With DFT (PBEsol), we obtain for orthorhombic Ba$_{2}$BiInS$_{5}$ (space group Cmc2$_{1}$) a volume of 26.5 Å3/atom. In the lab, it shows a volume of 27.36 Å³/atom (293 K, diffraction).